Calculated properties

formula, symmetry, system, theory, result, experimental value
rutile-type manganese difluoride, -, DFT+U geometry obtained with the r2SCAN functional, G0W0@HSE06, calculated minimum direct band gap 7.24 eV, band gap 9.0 eV (rutile)
orthorhombic cesium lead tribromide, -, -, AM05, bulk modulus K 17 GPa, bulk modulus 15.5 GPa
NaInTe2, #140, -, revPBE, volume per atom 33.9 Å³ per atom, volume 31.53 Å³/atom (diffraction)
half-Heusler DyNiSb, -, -, HSEsol, cell parameter a 6.239 Å, a = 6.308 Å (diffraction)